Formula & Space group & System & experiment & Method & Computed energy gap [eV] \\
\hline
ordered GaTe0.25Se0.5S0.25 & P3m1, no. 156 & -3.6% biaxial strain in the (0001) plane & - & RPBE+D3 & 0.6 \\
ZnMg5O6 & C2/m, no. 12 & - & - & PBEsol+U & 4.0 \\
Hf3N2 & R3m, no. 160 & -1.6% biaxial strain in the (10-10) plane & - & DFT (PBE) & 0.0 \\
ScLuO3 & P3m1 & - & - & hybrid DFT (HSE06) & 5.3 \\
Ga4Cr & Im-3m, no. 229 & - & - & DFT (LDA) & 0.0 \\
cubic CdF2 & - & +2.4% biaxial strain in the (111) plane, other dimensions held & unstrained CdF2 (Fm-3m): band gap 8.0 eV (approximate value) & AM05 & 2.7 \\
ZrS2 & P-3m1, no. 164 & - & band gap 1.7 eV (1T) & GW (G0W0@PBE) & 1.5 \\
AlScLuYO6 & R3, no. 146 & - & - & DFT (PBEsol) & 4.4 \\
BiIn2SbTe4 & C2/m, no. 12 & - & - & DFT (PBEsol) & 0.0 \\
ordered Cd0.25Mg0.75S0.25Se0.75 & R3m, no. 160 & - & - & DFT (LDA) & 2.0 \\
Al4As3Sb & Pmm2 & -1.6% biaxial strain in the (100) plane & - & PBEsol0 & 2.3 \\
fluorite-type SrCl2 & Fm-3m & +2% biaxial strain in the (001) plane & unstrained SrCl2 (Fm-3m): band gap 7.5 eV (Cl K and L2) & HSE06+D3(BJ)-ATM & 6.5 \\